Computed values

crystal & symmetry & system & experiment & functional & volume [Å3/atom] \\
\hline
TaB4 & P4/mbm & - & - & GGA-PBE & 9.4 \\
RbBaCrO$_{4}$ & Ama2 & - & - & r2SCAN+U & 18.9 \\
NbBi$_{2}$ & I4/mcm & - & - & r²SCAN & 24.7 \\
Mg$_{4}$CoO$_{5}$ & I4/m & - & - & r²SCAN & 9.3 \\
LiCrSi2O6 & C2/c & - & volume 10.15 Å³/atom (335 K, diffraction) & r2SCAN+U & 10.2 \\
NaLa$_{2}$FeO$_{6}$ & P2$_{1}$/c & - & - & r2SCAN+U & 12.5 \\
Ac$_{2}$NiTcO$_{6}$ & P2$_{1}$/c & - & - & r2SCAN+U & 13.0 \\
Ni$_{2}$H & P$\bar{3}$m1 & - & - & r²SCAN & 7.7 \\
V$_{6}$GaSn & F4$_{1}$32 & - & - & GGA-PBE & 14.5 \\
Ca$_{2}$Ag$_{3}$Zn$_{14}$ & R$\bar{3}$m & - & - & r²SCAN & 16.6 \\
CrBrCl & Cmc2$_{1}$ & - & - & r2SCAN+rVV10 & 24.4 \\
TlAg$_{3}$O$_{3}$ & R3m & - & - & r²SCAN & 17.3 \\
TlAgHgTeSe & Pnma & spin polarisation off & - & r2SCAN+rVV10 & 27.3 \\
MoKrI3 & P-31m & - & - & r2SCAN+rVV10 & 42.5 \\
KAuI$_{3}$ & C2/m & - & KAuI3 (P21/c): volume 39.01 Å³/atom (diffraction) & GGA-PBE & 42.8 \\
vacancy-ordered double perovskite Cs$_{2}$SnBr$_{6}$ & Fm$\bar{3}$m & - & - & HSEsol & 35.2 \\
Zn$_{2}$P$_{2}$Se$_{6}$ & R$\bar{3}$ & - & - & r2SCAN+rVV10 & 22.8 \\
HfZnPN & R$\bar{3}$m & - & - & r²SCAN & 14.9 \\
ScNbO$_{4}$ & I4$_{1}$md & - & - & r²SCAN & 11.9 \\
Bi$_{2}$O$_{2}$S & C2/m & - & - & r2SCAN+rVV10 & 17.5 \\
ordered Mg$_{0.75}$Zn$_{0.25}$S & I$\bar{4}$2m & - & - & r2SCANh & 21.9 \\
ZrMnSiH & P4/nmm & spin polarisation off & - & GGA-PBE & 12.1 \\
MoO & P4$_{2}$/mmc & - & - & r2SCAN+U & 14.3 \\
PbMg$_{2}$F$_{6}$ & P4/mmm & - & - & HSE & 14.0 \\
Ca$_{6}$MgNi$_{2}$ & Immm & - & - & r²SCAN & 29.8 \\
Cu3VO5Cl & Cm & - & - & r²SCAN & 14.6 \\
Na$_{4}$SnS$_{4}$ & P$\bar{4}$2$_{1}$c & - & - & r²SCAN & 23.7 \\
K$_{2}$Co$_{3}$O$_{5}$ & Pmmn & - & - & r2SCAN+U & 13.3 \\
CeW$_{2}$B$_{6}$ & Immm & - & - & GGA-PBE & 10.5 \\
ordered Na$_{0.2}$Li$_{0.8}$F & I4/m & - & - & HSE & 9.1 \\
Re2Ni3Si & P63/mmc & - & - & r²SCAN & 11.6 \\
W$_{3}$FeB$_{3}$ & Cmcm & spin polarisation off & - & r²SCAN & 10.2 \\